Simulation summary

When AgSbCl (space group P-3m1) (compare: mixture) is calculated with DFT (PBE), the electronic band gap at the PBE level is 0.50 eV.
When ReO<sub>3</sub>Br (space group Cm) (compare: mixture) is calculated with DFT (PBE), the electronic band gap at the PBE level is 3.77 eV.
We ran DFT (PBE) on Na<sub>3</sub>Li<sub>4</sub>Cu<sub>2</sub>Cl<sub>11</sub> (space group P-1) (compare: mixture) and found that its electronic band gap at the PBE level is 0.76 eV.
When NpRh2Sn (space group Fm-3m) (compare: elements) is calculated with DFT (PBE), the electronic band gap at the PBE level is 0.00 eV. Measurements on it find a band gap of 0 eV (a metal, no gap).
We ran DFT (PBE) on La<sub>2</sub>H<sub>3</sub>Se (space group P-3m1) (compare: mixture) and found that its electronic band gap at the PBE level is 0.00 eV.
When platinic oxide (space group R-3m) (compare: structure) is calculated with DFT (PBE), the electronic band gap at the PBE level is 1.54 eV. Experimentally, PtO2 (P-3m1) has a band gap of 1.8 eV (nanostructure, quoted from Jin et al.).
When Pb2Th3O8 (space group I4/mmm) (compare: mixture) is calculated with DFT (PBE), the electronic band gap at the PBE level is 2.25 eV.
When Ti<sub>2</sub>RhIrBi<sub>2</sub> (space group P-4m2) (compare: mixture) is calculated with DFT (PBE), the electronic band gap at the PBE level is 0.74 eV.
We ran DFT (PBE) on dihafnium sulfide (space group P6<sub>3</sub>/mmc) (compare: mixture) and found that its electronic band gap at the PBE level is 0.00 eV.
When rhombohedral perovskite cesium triiodogermanate (compare: elements) is calculated with DFT (PBE), the electronic band gap at the PBE level is 1.09 eV. Experimentally, it has a band gap of 1.6 eV.
We ran DFT (PBE) on trilithium niobate (space group P2/c) (compare: structure) and found that its electronic band gap at the PBE level is 3.91 eV.
We ran DFT (PBE) on KInO<sub>2</sub> (space group I-42d) (compare: structure) and found that its electronic band gap at the PBE level is 1.72 eV.
When Mg5Ir2Pt (space group I41/amd) (compare: mixture) is calculated with DFT (PBE), the electronic band gap at the PBE level is 0.00 eV.
We ran DFT (PBE) on LaCuBi<sub>2</sub> (space group P4/nmm) (compare: mixture) and found that its electronic band gap at the PBE level is 0.00 eV.
We ran DFT (PBE) on Li<sub>4</sub>ZnF<sub>6</sub> (space group C2) (compare: mixture) and found that its electronic band gap at the PBE level is 5.86 eV.
When Na<sub>3</sub>InThO<sub>5</sub> (space group Cm) (compare: mixture) is calculated with DFT (PBE), the electronic band gap at the PBE level is 2.31 eV.
We ran DFT (PBE) on Na2S (space group P-62m) (compare: structure) and found that its electronic band gap at the PBE level is 1.91 eV.
We ran DFT (PBE) on yttrium dodecaboride (space group Fm-3m) (compare: mixture) and found that its electronic band gap at the PBE level is 0.00 eV. Experimentally, it has a band gap of 0 eV (a metal, no gap).